Calculated properties

r²SCAN+rVV10 predicts that ScSiTe₃ [R-3] has a volume of 30.5 Å³ per atom.

r2SCAN predicts that FeGa₄ [P4/mmm] has a volume of 17.4 Å³ per atom.

r2SCAN gives Mo₄PdAu [P2/m] a volume of 15.8 Å³ per atom.

When Mg0.625Hg0.375 (P63/mcm) is measured, the volume is 21.90 Å³/atom (diffraction). r2SCAN gives ordered Mg₀.₆₂₅Hg₀.₃₇₅ [P6₃/mcm] a volume of 21.6 Å³ per atom.

r²SCAN+U gives AuVO₃ [Pnna] a volume of 20.3 Å³ per atom.

r²SCAN+U predicts that YAg8Mn7F48 [P1] has a volume of 13.1 Å³ per atom.

r²SCAN+rVV10 predicts that LiNi₅Zn₂GeAs [R3m] has a volume of 11.5 Å³ per atom.

r²SCAN+rVV10 gives GdIn₇TeSe₁₉ [P1] a volume of 28.9 Å³ per atom.

HSE06 predicts that MoGaAl [Cmcm] has a volume of 14.9 Å³ per atom.

r2SCAN gives Zn₂₄Cr₇UN₃₂ [Cm] a volume of 11.5 Å³ per atom.

r2SCAN gives LaRhSi₃ [I4mm] a volume of 18.0 Å³ per atom.

r2SCAN predicts that Ag₈MnGa₇O₈SeS₇ [P1] has a volume of 18.6 Å³ per atom.

r2SCAN predicts that ordered Mg₀.₇₅Zn₀.₂₅O [Pm-3m] has a volume of 9.4 Å³ per atom.

r2SCAN gives Ba₂AlNbO₆ [P6₃mc] a volume of 13.0 Å³ per atom.

r2SCAN predicts that ordered Mg₁.₅Zn₇.₅GeF₂₀ [P1] has a volume of 11.7 Å³ per atom.

PBEsol predicts that CsPt4 [P63/mmc] has a volume of 29.9 Å³ per atom.

As measured, Ta (P-421m) has a volume of 18.44 Å³/atom (295 K, diffraction). r2SCAN gives Ta [Pmma] a volume of 18.1 Å³ per atom.

r²SCAN+rVV10 predicts that Rb₂Si₄O₉ [P31m] has a volume of 16.8 Å³ per atom.

Measurements on MnSbS2Br (C2/m) find a volume of 23.38 Å³/atom (diffraction). r²SCAN+U+rVV10 predicts that MnSbS2Br [C2/m] has a volume of 23.2 Å³ per atom.

r2SCAN predicts that TiTaP₂ [R-3m] has a volume of 16.4 Å³ per atom.

r2SCAN gives Nd2LuPt2 [R-3] a volume of 25.2 Å³ per atom.

HSE06 predicts that Cu₃PSe₃S [Cm] has a volume of 20.0 Å³ per atom.

r2SCAN predicts that SrPt3O6 [Cmmm] has a volume of 12.4 Å³ per atom.

r2SCAN gives Mg₂IrGa [P6₃/mmc] a volume of 17.4 Å³ per atom.